According to TASK, SrCd2C3N6 [C2/m] has a CBM effective mass of 0.86 m_0.
According to PBEsol+DMFT, CrCdInF6 [P312] has a largest long-lived d-shell local moment in the paramagnetic state of 2.935 μ_B and a maximum short-time (τ = 0) d-shell moment of 3.018 μ_B.
According to HSE, palmierite-type Sr3V2O8 ((10-10) plane strained biaxially by -3%) has a theoretical bandgap of 5.25 eV. In the lab, unstrained Sr3V2O8 (R-3m) shows an optical gap of 3.75 eV (powder, diffuse reflectance edge).
According to HSE, LaY2Cu [P4mm] (remark: doubtful) has an average electron speed at the Fermi level of 2.705 10⁵ m/s.
At the r²SCAN level, TiSi3O8 [C2/m] shows a theoretical bandgap of 2.21 eV.
According to GGA-PBEsol, MgAgCu2 [P4/mmm] has a formation energy of -0.04 eV atom⁻¹.
According to r2SCAN+rVV10, WS2 [R-3m] has a volume of 18.0 Å³/atom. When WS2 (R3m) is measured, the volume is 17.74 Å³/atom (diffraction).
According to r²SCAN, Zr2As [I4/mmm] (+1% [001] uniaxial strain) (remark: without LO-TO splitting) has a maximum zone-center phonon frequency (no LO-TO splitting) of 283 cm^-1.
At the GGA-PBEsol level, WGa [Cmcm] shows a formation energy of 0.21 eV atom⁻¹.
At the GGA-PBEsol level, InGa5PBi5 [P3m1] shows a formation energy of 0.07 eV atom⁻¹.
According to r²SCAN, ZrNbRuC [P63mc] has an average DOS within approximately ±0.2 eV of the Fermi level of 0.508 states/eV per atom.
According to r²SCAN, TaNbMo2P4 [Amm2] has an average DOS within approximately ±0.2 eV of the Fermi level of 0.449 states/eV per atom.